When PbTiF6 (Fm-3m) (-3% uniaxial strain along [001]) is calculated with MACE-MPA-0+D3(BJ) (machine-learned potential), the volume is 20.3 Å³/atom.
We ran DFT (PBEsol) on WPt₃Zn₂ (P4/mmm) and found that its density of states within about 0.2 eV of the Fermi level is 0.404 states/eV per atom, its shear modulus (Hill average) is 97.98 GPa, its Young's modulus (Hill average) is 257.1 GPa, its elastic constant C11 is 434.4 GPa, its elastic constant C12 is 92.43 GPa and its elastic constant C13 is 174.0 GPa.
When Mg3ZnSe4 (P-43m) (at 10 GPa) is calculated with DFT (LDA), the mean electronic relative permittivity is 5.385, the long-wavelength refractive index (mean over directions) is 2.321 and the birefringence (extraordinary less ordinary index) is 0.000.
We ran r²SCAN+D3(BJ)+SOC on TiSi (Cmcm) and found that its density of states within about 0.4 eV of the Fermi level is 0.423 states/eV per atom.
We ran vdW-DF2 on BaSn2N2 (R-3m) (remark: doubtful: it relaxed to a cell whose proportions differ from the given one's by over 8%) and found that its mean electron mass is 0.13 m_e.
We ran DFT (r2SCAN) on InGaB2N4 (I-42m) (+0.8% biaxial strain in the (110) plane) and found that its lowest optical phonon at the zone centre (negative if imaginary) is 207.1 cm⁻¹, its mean lattice thermal conductivity at 300 K is 23.13 W/(m K) and its mean lattice thermal conductivity at 300 K with a single isotope of each element is 23.35 W/(m K).
In the lab, CaV2O6 (C2/m) shows a formation enthalpy of -2329 kJ/mol (298 K, Kubaschewski's thermochemical tables). We ran DFT (PBEsol) on CaV₂O₆ (calcium metavanadate) (C2/m) and found that its energy of formation is -2.68 eV/atom.
We ran hybrid DFT (HSE06) on GeCu₂O₄ (Fddd) ((110) in-plane biaxial strain of -1%) and found that its lattice constant a is 5.554 Å, its lattice constant c is 9.817 Å, its density is 5.785 g/cm³, its mean distance to the nearest neighbour is 1.811 Å, its shortest distance from Cu to its first shell of neighbours is 1.928 Å and its longest distance from Cu to its first shell of neighbours is 1.947 Å.
When CaHgAs (P-1) is calculated with DFT (PBEsol), the volume is 24.9 Å³/atom.
When O (oxygen) (Cmcm) is calculated with r²SCAN+rVV10, the calculated smallest direct gap is 1.179 eV.
When ScNb₂B₆ (P6/mmm) is calculated with DFT (PBEsol), the density of states within about 0.2 eV of the Fermi level is 0.207 states/eV per atom, the shear modulus (Hill average) is 238.3 GPa, the Young's modulus (Hill average) is 553.0 GPa, the elastic constant C11 is 610.5 GPa, the elastic constant C12 is 85.99 GPa and the elastic constant C13 is 151.4 GPa.
We ran DFT (PBEsol) on Li2MoOF5 (Cm) and found that its volume is 10.6 Å³/atom.
When ZnV2O6 (C2) (-0.75% biaxial strain in the (100) plane) is calculated with DFT (PBEsol) (remark: doubtful), the volume is 12.9 Å³/atom.
When In3Ga4SbAs6 (Cm) is calculated with HSEsol, the volume is 25.2 Å³/atom.
When 1T-palladium diselenide (P-3m1) (at 20 GPa) is calculated with DFT (PBEsol), the change in volume is -14.81 %.
Measurements on ReB2 (P63/mmc) find a volume of 9.08 Å³/atom (diffraction). When ReB2 (R-3m) is calculated with DFT (r2SCAN), the volume is 8.9 Å³/atom.
When Ti₂Si₃C₅ (R3m) is calculated with DFT (PBEsol), the elastic constant C13 is 102.5 GPa, the elastic constant C33 is 400.6 GPa, the elastic constant C44 is 44.20 GPa, the Poisson's ratio (Hill average) is 0.309, the longitudinal speed of sound in a polycrystal is 9.418 km/s and the transverse speed of sound in a polycrystal is 4.952 km/s.
We ran r²SCAN+rVV10 on Ge₃Se₂S (P-1) and found that its volume is 23.0 Å³/atom.
When Hg₂Zn₃Se₄Te (R3m) is calculated with PET-MAD-S 1.6 (machine-learned potential), the elastic constant C44 is 18.63 GPa, the Poisson's ratio (Hill average) is 0.321, the longitudinal speed of sound in a polycrystal is 3.476 km/s, the transverse speed of sound in a polycrystal is 1.784 km/s and the elastic Debye temperature is 199.7 K.
We ran rev-vdW-DF2 on Ti3SSe5 (P3m1) and found that its density of states within about 0.2 eV of the Fermi level is 0.314 states/eV per atom.
When PdAgN₂ (P6₃/mmc) is calculated with LDA (VWN), the density of states within about 0.2 eV of the Fermi level is 0.837 states/eV per atom.
When LaAuAs (I4₁md) is calculated with hybrid DFT (HSE06) (remark: without LO-TO splitting), the top optical phonon is 214 cm-1.
We ran DFT (PBEsol) on Cu₃VSSe₃ (R3m) and found that its elastic Debye temperature is 265.7 K.
When InGa2P3 (P3m1) (+1.6% biaxial strain in the (0001) plane, other dimensions held) is calculated with DFT (PBEsol), the energy relative to the unstrained cell is 5.661 meV/atom and the mean in-plane stress, positive in tension is 2.776 GPa.